Crystal  Space group  System  Method  Remark  Result  experimental value
thortveitite-type In2Si2O7  -  cobalt dopant on an indium site (Co(In)), 1 out of 6  r²SCAN  -  net μ_spin per cell 4 μ_B; largest local magnetic moment (spin contribution) 3.097 μ_B  -
ScPd12Sn3 intermetallic  #123  neutral scandium on the palladium site (Sc(Pd)) (site 3 of 5), 32-atom cell, chemical potentials of the pure elements  GGA-PBEsol  -  formation energy E_f -0.49 eV  -
Mg6In2N (magnesium indium nitride)  #225  (111) face, t_film = 15.3 Å  HSE  -  vacuum work function 3.91 eV  -
Na2ZnGe2S6  Cc  -  GGA-PBEsol  -  calculated widest DOS gap near the Fermi level E_F 2.219 eV; calculated energy gap between occupied and unoccupied states 2.219 eV  band gap 3.25 eV
Sc6GeSe2S3  #12  zirconium dopant on a scandium site (Zr(Sc)) (site 2 of 2), 1 out of 18  GGA-PBEsol  -  energy of substitution 0.76 eV  -
Cu3VSeS3  R3m  -  AM05  -  m_h* (harmonic average over directions) 0.656 m_0; enthalpy of mixing ΔH_mix from the P-43m end members Cu3VSe4 and Cu3VS4 -1.978 meV/atom  -
KBaSb (potassium barium antimonide)  #194  -  PET-OMAD-S (machine-learned potential)  -  E_form -0.82 eV atom⁻¹  -
MgSc2Si2 (magnesium scandium silicide)  #127  manganese dopant on a scandium site (Mn(Sc)), 1 out of 12  PET-OMat-S (machine-learned potential)  -  energy of substitution 2.39 eV  -
Ge7Si4C  Cm  neutral Ge-on-Si antisite (site 4 of 4), 36-atom cell  r²SCAN  -  mean outward relaxation of the nearest neighbours around the defect 0.037 Å; maximum displacement of a host atom from its unrelaxed position 0.042 Å  -
zircon-type ZrSiO4  -  rhodium dopant on a silicon site (Rh(Si)), 1 out of 6  TM  doubtful: it includes the strain energy of another functional's geometry  energy of substitution 9.59 eV  -
VMnNiGa  F-43m  -  r²SCAN  -  average volume per atom 11.8 Å^3/atom  -
Ca2HgI4 (calcium mercury iodide)  #166  sheet, 2 layers thick  r2SCAN+rVV10  -  cleavage energy 0.18 J/m²  -
BaIrGa2 intermetallic  #166  (10-10) face, t_film = 12.3 Å  GGA-PBEsol  -  vacuum work function 3.33 eV  -
WSi (tungsten silicide)  -  (101) film, with a thickness of about 11 Å  r²SCAN  -  calculated E_gap 0.00 eV  -
sphalerite (ZnS)  -  rhenium dopant on a zinc site (Re(Zn)), 12.5% Re doping  r²SCAN  -  cell parameter a 5.390 Å; mean dopant–neighbour distance over the 4 closest atoms 2.305 Å; volume change per atom 0.169 %  -
Na2TlNbO4  I-42m  -  HSE  -  calculated E_gap 4.58 eV  -
GaAl4As3Sb2  I-4m2  -  HSE  -  calculated widest DOS gap near the Fermi level E_F 1.516 eV; calculated energy gap between occupied and unoccupied states 1.516 eV  -
Bi3Se3O  P63/m  -  GGA-PBEsol  doubtful  near-Fermi-level density of states (DOS, window half-width ≈ 0.4 eV) 0.319 states/eV per atom  -
OsKOBr4  #12  sheet, 1 layer thick  LDA  doubtful  net spin moment 0.00 μ_B/atom  -
CsLaSTe  R3m  Y substituting for La, 1 in 13  GGA-PBEsol  -  energy of substitution 0.23 eV  -
ZrGeO4  C2/c  Si substituting for Ge, 1 in 4  r²SCAN  -  energy of substitution -3.22 eV  -
CaSnO3  R-3  -  HSE  -  calculated E_gap 4.85 eV  band gap 4.4 eV (powder, optical absorption)
BaTlAs  P3m1  -  r2SCAN+D4  -  electron effective mass m* 0.33 m_0  -
AgCdGaTe3 (silver cadmium gallium telluride)  #8  (010) face, t_film = 4.4 Å  WC  -  conduction band minimum below the vacuum level 3.14 eV  -